DFT results

DFT-HSE06 gives Ge3P4 (P-43m) a lattice thermal conductivity along the most conductive direction at room temperature from the Boltzmann transport equation with HSE06 of 24.71 W m-1 K-1. r2SCAN, from the Fermi surface gives SrPdTl2 (No. 63) an average Drude plasma frequency of 4.45 eV. DFT-r2SCAN gives Dy3GaO6 (No. 36) a compression modulus of 157 GPa. DFT-r2SCAN predicts that the (11-21) surface plane of Hf6N (No. 162) has a γ_surf of 2.15 J m⁻². DFT-r2SCAN gives Ca2CoTaO6 (No. 11) (temperature: 300) a lattice contribution to the c-axis thermal conductivity at room temperature from Boltzmann transport theory at the r2SCAN level of 6.70 W m-1 K-1. DFT-r2SCAN predicts that La2PtGe (Amm2) has a cell volume per atom of 26.5 Å³/atom. the bands' velocities (r2SCAN, with PBEsol's spin-orbit correction) gives NaCl-type YBi a Drude plasma frequency from r2SCAN, SOC-corrected where applicable of 2.11 eV. r2SCAN+rVV10 gives CsLa3Te4 (No. 194) a smallest eigenvalue of the plasma frequency tensor of 0.81 eV, a ratio of the second-largest to the largest principal plasma energy of 1, a fraction of incident solar radiation absorbed by a flat surface of 68 % and a plasmonic quality factor −ε1/ε2 at 300 nm of 0.00. DFT-r2SCAN predicts that Ti4SiN3 (No. 194) has a modulus of elasticity in shear of 151 GPa and a tensile modulus of 371 GPa. Boltzmann equation in the hybrid HSE06, with Li's mass set to 60 predicts that LiGe2N3 (Cmc21) (temperature: 300, mass of: Li, mass: 60.0) has a coherence fraction κC/κL at room temperature (HSE06 phonon BTE, one element's mass changed) of 0.84 %, a relative contribution of four-phonon processes to the scattering of heat-carrying modes at room temperature, from the HSE06 Boltzmann transport equation with the atomic mass of one element modified of 5.8 %, a MFP above which phonons carry half of the heat at room temperature (HSE06 Boltzmann transport, mass of one element altered) of 200.1 nm, a κL along a at room temperature (HSE06 BTE, one element's mass changed) of 20.00 W m-1 K-1, a b-axis lattice thermal conductivity κ_lat at room temperature with mass substitution on one element (HSE06, phonon BTE) of 23.91 W m-1 K-1 and a lattice thermal conductivity along the c axis at room temperature (BTE, HSE06) with the atomic mass of one element altered of 28.70 W m-1 K-1. Ziman's formula (on r2SCAN's electron-phonon coupling, with PBEsol's spin-orbit correction) predicts that Sc3SnB (Pm-3m) has a temperature coefficient of resistivity (TCR) due to electron-phonon scattering at room temperature of 0.422 % per K. DFT-r2SCAN predicts that the (33-1) surface of ZnBe2Se3 (Cc) has a γ_surf of 0.50 J m⁻². DFT-r2SCAN predicts that W5Al (No. 65) has a modulus of elasticity in shear of 120 GPa and a tensile modulus of 313 GPa. DFT-r2SCAN predicts that CaLaAuSi3 (No. 69) has a crystal density of 5.83 g/cm3, an energy above the lowest-energy combination of other phases of -5 meV per atom, a cohesive energy (E_coh) of 4.71 eV atom⁻¹ and a density of states at the Fermi level of 0.38 per eV per atom. r2SCAN+U gives MgTi2O2(PO4)2 (No. 14) a cell volume per atom of 11.6 Å³/atom. DFT-r2SCAN gives CuGa5S8 (No. 5) a phononic thermal conductivity κph parallel to the crystallographic a axis at room temperature from the BTE at the r2SCAN level of 9.93 W m-1 K-1, a BTE-calculated b-direction phonon thermal conductivity κph at room temperature in r2SCAN of 12.31 W m-1 K-1, a lattice contribution to the c-axis thermal conductivity at room temperature from Boltzmann transport theory at the r2SCAN level of 9.72 W m-1 K-1, a phonon mean free path at 50% cumulative lattice thermal conductivity at room temperature (BTE, r2SCAN) of 159.0 nm, a direction-averaged phonon thermal conductivity of the isotopically pure crystal at room temperature from the Boltzmann transport equation with r2SCAN of 10.80 W m-1 K-1 and a four-phonon scattering fraction for heat-carrying modes at room temperature from the Boltzmann transport equation with r2SCAN of 10.8 %. strained cells' stresses (r2SCAN) predicts that Cu2MgSnS4 (P-42m) has a longitudinal modulus M passed to AMSET of 108 GPa. DFT-r2SCAN gives Hf6IrSb2 (P-62m) a crystal density of 13.19 g/cm3, an energy above the lowest-energy combination of other phases of -49 meV per atom, a cohesive energy (E_coh) of 6.27 eV atom⁻¹ and a density of states at the Fermi level of 0.50 per eV per atom. Boltzmann equation in r2SCAN+U gives double perovskite Ba2NiMoO6 (Fm-3m) (temperature: 300) an average phonon linewidth-to-frequency ratio at room temperature from the Boltzmann transport equation with r2SCAN+U of 1.48 % and a relative contribution of phonon coherences to the lattice thermal conductivity at room temperature (BTE, r2SCAN+U) of 4.71 %. DFT-r2SCAN predicts that Y2Mo2C3 (C2/m) has a modulus of elasticity in shear of 106 GPa and a tensile modulus of 262 GPa. an independent-particle absorption spectrum (r2SCAN, shifted to HSE06's gap) gives Sb4Se3S3 (No. 26) a calculated absorption onset relative to the band gap of 0.08 eV, a birefringence at a wavelength of 589 nm of 1.704 and a refractive index at a wavelength of 589 nm of 5.23. derived from displacements and Berry phases for the dielectric response (r2SCAN) predicts that Gd2InSbO7 (Imma) has a mean infrared-active phonon frequency of 127 1/cm. DFT-r2SCAN predicts that CdTe (temperature: 300) has a lattice contribution to the c-axis thermal conductivity at room temperature from Boltzmann transport theory at the r2SCAN level of 6.04 W m-1 K-1. Measurements on it find a thermal conductivity of 7.5 W/(m K) (300 K). DFT-r2SCAN gives HfZr3N2 (No. 38) a cell volume per atom of 15.9 Å³/atom. r2SCAN+rVV10 predicts that YRhIn2 (No. 63) (spin-paired calculation) has a crystal density of 8.19 g/cm3, a cohesive energy (E_coh) of 4.60 eV atom⁻¹ and a density of states at the Fermi level of 0.546 per eV per atom. DFT-HSE06 predicts that AgTaS2 (No. 186) (remark: without spin-orbit coupling) has a calculated band gap Eg of 0.11 eV. r2SCAN, for the best-conducting or the mean polarisation predicts that V3Si (No. 86) (remark: above a zero of ε1 at 0.62 eV that is too damped to count) has a lowest plasmon energy ħω_p (highest-conductivity or averaged polarization) of 20.40 eV. DFT-r2SCAN gives the (100) surface plane of rock-salt MgSe (No. 225) a VBM depth below vacuum of 5.52 eV. DFT-r2SCAN gives Gd3AlO (No. 127) a crystal density of 7.71 g/cm3, an energy above the lowest-energy combination of other phases of 22 meV per atom, a cohesive energy (E_coh) of 5.12 eV atom⁻¹ and a density of states at the Fermi level of 0.37 per eV per atom. r2SCAN+U gives ZnV3O8 (No. 45) a r2SCAN+U BTE phonon MFP at 50% thermal conductivity accumulation at room temperature of 17.0 nm and a four-phonon contribution to the total scattering rate of heat-carrying phonons at room temperature (BTE, r2SCAN+U) of 17.0 %. DFT-r2SCAN gives Ca2ZrN2 (No. 164) a λep⟨(ħω)²⟩ in r²SCAN, including any correction for spin–orbit coupling of 401 meV² and an α²F-weighted log-average phonon energy from r2SCAN, including any correction for SOC of 32.6 meV. r2SCAN+U predicts that SrTiV3O10 (No. 2) has a modulus of elasticity in shear of 45 GPa and a tensile modulus of 117 GPa.